[r²SCAN+rVV10] PtRb2Cl4 (space group P4/mmm, No. 123): volume = 31.1 Å^3/atom
[r²SCAN+D4] SbTeO3F (space group P21, No. 4): volume = 15.4 Å^3/atom
[time-dependent LDA] Tc4Rh3B4 (space group Fmmm): main peak position of the TDDFT energy-loss function = 27.9 eV
[full matrix elements in PBEsol, on HSE06's bands] InRbTe2 (space group I4/mcm, No. 140), carriers: electrons: full-matrix-element electron mobility = 140 cm²/Vs
[DFT (r2SCAN)] PaO5I (space group Pna21, No. 33) (remark: without LO-TO splitting): ω_max(Γ) = 801 cm^-1
[DFT (r2SCAN)] NiTaP (space group Pnma, No. 62): integrated solar absorptance A_sol of an optically flat surface = 46 %, localised surface plasmon Q factor (−ε1/ε2) for 633 nm light = 0.00, reflectance R at λ = 633 nm = 49 %, luminous transmittance in daylight (10 nm film) = 25 %, difference in %R between polarizations (λ = 633 nm) = 2 points, second-largest principal plasma energy ħω_p as a fraction of the largest = 0.98
[r²SCAN+rVV10] Sn2Cs2O3 (space group Pm-3m, No. 221): D_calc = 5.11 g/cc, formation energy with respect to competing phases = 29 meV atom⁻¹, cohesion energy = 4.03 eV per atom [measured: Sn2Cs2O3 (orthorhombic, Pnma): density = 4.84 g/cm³]
[DFT (r2SCAN)] Sc15La17O48 (space group P-1, No. 2): calculated energy gap = 4.38 eV
[DFT (r2SCAN)] Al2Ac (space group P63/mmc, No. 194): volume = 24.5 Å^3/atom
[r²SCAN, for the best-conducting or the mean polarisation] InHgMg (space group Pmma, No. 51): lowest plasmon energy (best-conducting or mean polarization) = 10.11 eV
[DFT (r2SCAN)] NaCaScF6 (space group P312): net magnetization = 0.00 μB per atom
[hybrid DFT (HSE06)] HgCsBr3 (space group P3121, No. 152): calculated energy gap = 2.08 eV [measured: HgCsBr3 (trigonal noncentrosymmetric, P32): band gap = 3.0 eV (powder, UV-vis diffuse reflectance)]